Simulation summary

[optB86b-vdW] trigonal In3Pt2 (P-3m1, No. 164), uniaxial ε_[0001] = -4.5%, ε_⊥ = 0: theoretical band gap E_g = 0.00 eV
[LDA] CrVZrN3 (P3m1), +0.75% biaxial strain in the (0001) plane: average DOS within approximately ±0.2 eV of the Fermi level = 0.557 states/eV per atom, spin polarisation of the electronic states near the Fermi level = 0.14 %, largest atomic spin magnetic moment = 1.705 Bohr magnetons, magnetocrystalline anisotropy energy (positive for an easy axis) = -0.003 meV/atom, MAE per unit volume (positive for easy-axis anisotropy) = -0.054 MJ/m³, m_L (most magnetic element) = -0.020 Bohr magnetons
[r²SCAN] rhombohedral Ag3Pt2 (R-3m, No. 166): volume = 16.2 Å³ per atom
[rVV10] rhombohedral COS (R3m, No. 160): bulk elastic modulus = 9 GPa
[GGA-PBEsol] trigonal MoTa5 (P-3m1, No. 164): volume = 17.2 Å³ per atom
[r²SCAN+rVV10] trigonal SnZrPtSe6 (P312, No. 149): hole effective mass m_h* harmonically averaged over directions = 0.421 m0
[GGA-PBEsol] Zr4O2SbS (P-6m2), +1.5% shear strain between [0001] and [1-100]: average DOS within approximately ±0.2 eV of the Fermi level = 0.487 states/eV per atom, E(ε) − E(0) = 0.944 meV/atom, shear stress τ = 1.294 GPa
[LAK] hexagonal NbNaSe2 (P-6m2, No. 187): volume = 21.3 Å³ per atom [measured: NbNaSe2 (P63/mmc): volume = 20.10 Å³/atom (diffraction)]
[GGA-PBEsol] monoclinic Ga2AgS3Cl (Cm, No. 8): formation energy per atom = -0.67 eV per atom
[r²SCAN] A-type Tb2O3: net magnetization = 2.40 μB per atom
[GGA-PBEsol] tetragonal Cu4Sc3 (I4/mmm, No. 139): volume = 15.9 Å³ per atom
[GW (G0W0@r²SCAN)] rhombohedral InCu2TlCl6 (R-3, No. 148), under uniaxial strain of -1.5% in the [11-20] direction: theoretical band gap E_g = 2.74 eV
[r²SCAN] cubic perovskite MnKCl3, biaxially strained by -3% in the (111) plane (remark: doubtful): electron effective mass = 5.59 m0
[rev-vdW-DF2] orthorhombic MoNb2TiS8 (Imm2, No. 44): volume = 18.8 Å³ per atom
[GGA-PBEsol] cubic Ni3CoSe4 (P-43m, No. 215): formation energy per atom = -0.28 eV per atom
[BLYP+SOC] tetragonal V5Si3: average DOS within approximately ±0.4 eV of the Fermi level = 0.778 states/eV per atom